DFT results

Crystal  Space group  System  Method  Remark  Result  lab value
Bi3La10Te3  P-62m  -  r²SCAN+rVV10  -  elongation ratio of the Wulff shape 1.01; Wulff shape flatness 1; relative area of the most exposed facet family in the Wulff construction 45 %; weighted surface energy of the Wulff shape 0.91 J/m2; E_form (5 nm NP) -0.944 eV per atom; sphericity (Wulff construction) 0.95  -
TaSn  P213  -  r2SCAN  -  theoretical band-gap energy 0.00 eV  -
Sc3Ge7 (151) surface  Cmmm  -  r²SCAN+rVV10  -  work function Φ 4.27 eV  -
ScWN2  P-1  -  G0W0 from r²SCAN (with r²SCAN's spin-orbit coupling added)  -  theoretical minimum direct band gap (G0W0+SOC) 0.78 eV; theoretical offset of the smallest direct gap above the band gap in G0W0 with SOC 0.14 eV  -
TaTeS (001) surface  P21/m  -  vdW-DF3-opt2  -  surface energy γ 0.25 J/m2  -
molybdenum disulphide (0001) surface  P63/mmc  -  band alignment (HSE06, as a correction to r²SCAN+rVV10)  -  HSE06 driving force for photocatalytic H₂ evolution at pH 7 -0.22 eV; depth of the valence band edge below the water oxidation level at pH 7 with the HSE06 hybrid functional 0.22 eV; minimum HSE06 band-edge margin of the lowest-energy surface for straddling the water redox potentials at neutral pH -0.22 eV  -
CuBa2O2I (001) surface  P21/m  -  r²SCAN+rVV10  -  ionisation energy 3.98 eV  -
hollandite TiO2  I4/m  -  HSE06  -  atomic volume 12.7 Å³/atom  TiO2 (P42/mnm): volume 10.41 Å³/atom (diffraction)
Ga27Sb26N  P1  -  HSE06  -  magnetic moment 0.00 μ_B/atom  -
Hf2Ga3C4  P63/mmc  (0001) surface  LDA  -  surface energy γ 0.81 J/m2  -
Bi4O4Se3 (010) surface  Amm2  -  r²SCAN+rVV10  a learned potential puts a cut that couldn't be used 0.09 J/m² lower  semilocal EA 3.30 eV; E_vac − E_VBM (semilocal DFT) 4.22 eV  -
BeOsMo  Ima2  -  r2SCAN  -  magnetic moment 0.00 μ_B/atom  -